{"formula": "NbSbO4", "sg": "#9", "xc": "an independent-particle absorption spectrum (r²SCAN, shifted to HSE06's gap)", "independent-particle electronic dielectric constant": 5.33, "νd": 17.5, "polarization-dependent absorption edge shift [eV]": 0.18, "birefringence (λ = 350 nm)": 0.151, "n at 350 nm": 2.73, "calculated absorption onset relative to the band gap [eV]": 0.22, "measured": "NbSbO4 (stibiocolumbite, Pna21): refractive index 2.3977 (single crystal, at 589 nm, least principal value)"}
{"formula": "orthorhombic cadmium diphosphide", "xc": "r²SCAN with independent particles and r²SCAN's gap", "independent-particle electronic dielectric constant": 9.20, "polarization-dependent absorption edge shift [eV]": 0.01, "measured": "CdP2 (tetragonal): electronic permittivity 7.7 (single crystal, along c, 300 K, infrared reflectivity oscillator fit)"}
{"formula": "T2-Al2MgC2", "case": "gap: HSE06, wavelength: 589, thickness: 500", "xc": "r²SCAN with independent particles and HSE06's gap", "independent-particle electronic dielectric constant": 6.91}
{"formula": "RbSbS2", "sg": "#15", "case": "gap: HSE06, wavelength: 589, thickness: 500", "xc": "r²SCAN with independent particles and HSE06's gap", "independent-particle electronic dielectric constant": 5.12}
{"formula": "vacancy-ordered double perovskite Cs2SnCl6", "sg": "Fm-3m", "xc": "r²SCAN+rVV10 with independent particles and HSE06's gap", "independent-particle electronic dielectric constant": 3.05, "νd": 37.2, "polarization-dependent absorption edge shift [eV]": 0.00, "photovoltaic efficiency limit for an absorber thickness of 500 nm [%]": 0.0, "α at λ = 589 nm [per μm]": 0.00}
{"formula": "Zn4RbAs3", "sg": "#123", "xc": "r²SCAN+rVV10 with independent particles and r²SCAN+rVV10's gap", "independent-particle electronic dielectric constant": 11.30, "polarization-dependent absorption edge shift [eV]": 0.12}
{"formula": "K2NiP2", "sg": "Cmcm", "case": "gap: HSE06, wavelength: 589, thickness: 500", "xc": "r²SCAN+rVV10 with independent particles and HSE06's gap", "independent-particle electronic dielectric constant": 6.88}
{"formula": "rutile titanium(IV) oxide", "xc": "r²SCAN with independent particles and HSE06's gap", "independent-particle electronic dielectric constant": 5.99, "νd": 15.9, "polarization-dependent absorption edge shift [eV]": 0.06, "photovoltaic efficiency limit for an absorber thickness of 500 nm [%]": 0.3, "α at λ = 589 nm [per μm]": 0.00, "measured": "electronic permittivity 7 (rutile, single crystal, direction not clearly stated)"}
{"formula": "CaBr2O4", "sg": "#12", "case": "gap: HSE06, wavelength: 589, thickness: 500", "xc": "r²SCAN with independent particles and HSE06's gap", "independent-particle electronic dielectric constant": 3.98}
{"formula": "SbS2", "sg": "C2/m", "case": "gap: HSE06, wavelength: 589, thickness: 500", "xc": "r²SCAN+rVV10 with independent particles and HSE06's gap", "independent-particle electronic dielectric constant": 8.62}
{"formula": "Au2NaKH6", "sg": "#67", "xc": "an independent-particle absorption spectrum (r²SCAN, shifted to HSE06's gap)", "independent-particle electronic dielectric constant": 8.09, "long-wavelength birefringence in the independent-particle approximation": 0.762, "independent-particle refractive index in the long-wavelength limit": 2.84, "polarization-dependent absorption edge shift [eV]": 0.67, "calculated absorption onset relative to the band gap [eV]": 0.08}
{"formula": "GaSb (gallium(III) antimonide)", "xc": "r²SCAN+rVV10 with independent particles and G0W0's gap", "independent-particle electronic dielectric constant": 13.52, "polarization-dependent absorption edge shift [eV]": 0.00, "photovoltaic efficiency limit for an absorber thickness of 500 nm [%]": 27.5, "α at λ = 1064 nm [per μm]": 1.61, "measured": "electronic permittivity 14.44 (300 K, reflectance and oscillator fit)"}
{"formula": "gamma-palladium dichloride", "xc": "an independent-particle absorption spectrum (r²SCAN+rVV10, shifted to HSE06's gap)", "independent-particle electronic dielectric constant": 5.39, "polarization-dependent absorption edge shift [eV]": 0.11, "calculated absorption onset relative to the band gap [eV]": 0.64}
{"formula": "KRbAsP2", "sg": "#69", "xc": "r²SCAN+rVV10 with independent particles and HSE06's gap", "independent-particle electronic dielectric constant": 6.63, "polarization-dependent absorption edge shift [eV]": 0.51, "α at λ = 589 nm [per μm]": 11.43}
{"formula": "Ge2Sb2Te5 (GST225)", "sg": "#8", "xc": "r²SCAN+D4 with independent particles and r²SCAN+D4's gap", "independent-particle electronic dielectric constant": 35.84, "polarization-dependent absorption edge shift [eV]": 0.23, "measured": "Ge2Sb2Te5 (alloy, Fm-3m): electronic permittivity 37.1 (film, FTIR reflectance and ellipsometry)"}
{"formula": "Na2C2 (disodium acetylide)", "sg": "#142", "xc": "r²SCAN with independent particles and HSE06's gap", "independent-particle electronic dielectric constant": 2.64, "νd": 29.1, "polarization-dependent absorption edge shift [eV]": 0.52, "α at λ = 589 nm [per μm]": 0.00}